Calculated properties

formula, space group, case, theory, remark, result, expt.
Ru2Ni, I4/mmm, -, DFT-r2SCAN, -, resistivity from phonons at 300 K (in the basal plane) 10.57 μΩ cm; resistivity from phonons at 300 K (along c) 17.72 μΩ cm; electron-phonon coupling constant λ 0.610; electrons' mean free path at 300 K 4.738 nm, -
SrYPt2, Amm2, -, DFT-r2SCAN, -, "density of states within about 0.2 eV of the Fermi level 0.436 states/eV per atom; mean Fermi velocity 5.156 10⁵ m/s; Drude plasma energy (mean over directions) 3.969 eV; resistivity times mean free path, ρλ (mean over directions) 19.43 10⁻¹⁶ Ω m²", -
MgLaPd2Ge, I-4m2, -, rev-vdW-DF2, -, formation energy -0.67 eV per atom, -
PbLaAgSeTe2, Cmcm, -, DFT-HSE06, -, lattice constant a 4.451 Å; lattice constant b 14.62 Å; lattice constant c 11.13 Å; density 7.233 g/cm³; mean distance to the nearest neighbour 2.884 Å, -
Sr3CaBr8, I4/mmm, "ε_[001] = -1.5%, uniaxial", PET-MAD-S 1.6 (machine-learned potential), -, volume 32.5 Å³ per atom, -
BeCdSi2As4, I-4, "ε_[001] = -1.5%, uniaxial", DFT-r2SCAN, -, calculated band gap 1.47 eV, -
In5Al3N4Sb4, R3m, -, PET-OMat-S (machine-learned potential), -, formation energy -0.02 eV per atom, -
MgRhAgGa, F-43m, -, HSE12s, -, bulk modulus 122 GPa, -
α-CaF2, -, strained +3.38% in shear between [110] and [001], DFT-r2SCAN, -, lowest optical phonon at the zone centre (negative if imaginary) 246.0 cm⁻¹; mean electronic relative permittivity 2.192; long-wavelength refractive index (mean over directions) 1.480, "unstrained CaF2 (fluorite, Fm-3m): electronic permittivity 2.05 (300 K, FT-IR reflectivity and transmittance with Lorentz fit), refractive index 1.43 (at 1000 nm)"
Hf2WGa3, R-3m, at the lattice parameters of Hf2WAl3, DFT-r2SCAN, -, lowest optical phonon at the zone centre (negative if imaginary) 73.22 cm⁻¹, -
YSeCl, F-43m, -, vdW-DF-C09, -, electron effective mass 0.69 electron masses, -
Ti4NiPt3Ge4, P-43m, -, MS0, -, formation energy -0.95 eV per atom, -
LaYPd2, P4/mmm, -, DFT-HSE06, -, calculated band gap 0.00 eV, -
In2Ga4P3Sb3, P3m1, -, DFT-PBEsol, -, formation energy -0.17 eV per atom, -
Cu3NbS3Se, R3m, -, PET-MAD-S 1.6 (machine-learned potential), -, bulk modulus 39 GPa, -
Pd5Cu, P4/mmm, -, DFT-r2SCAN, -, volume 14.4 Å³ per atom, -
Pb3CdSe4, C2/m, -, DFT (LDA), -, calculated band gap 0.65 eV, -
In2Al5P3Sb4, R3m, -, DFT-r2SCAN, without LO-TO splitting, highest zone-center phonon 440 cm⁻¹, -
CoPt4Ni, P4/mmm, -, DFT-r2SCAN, without LO-TO splitting, highest zone-center phonon 250 cm⁻¹, -
Cs2Cu2TeSe, Pm, -, DFT-r2SCAN, -, volume 39.7 Å³ per atom, -
Pd2AuIn4, C2/m, strained +1.5% in shear between [010] and [001], MACE-MPA-0 (machine-learned potential), without LO-TO splitting, highest zone-center phonon 147 cm⁻¹, -
CoB2O4, C2/c, -, SCAN, not the ground state, largest spin moment on one atom 2.705 μB, -
Pt7Ni, Fm-3m, -1% (001) biaxial strain, DFT-r2SCAN, -, density 20.05 g/cm³; mean distance to the nearest neighbour 2.732 Å; shortest distance from Ni to its first shell of neighbours 2.732 Å; longest distance from Ni to its first shell of neighbours 2.763 Å; strain normal to the (001) plane 1.258 %, -
Ga2BP3, P3m1, -1.5% (0001) biaxial strain, DFT-PBEsol, -, volume 16.7 Å³ per atom, -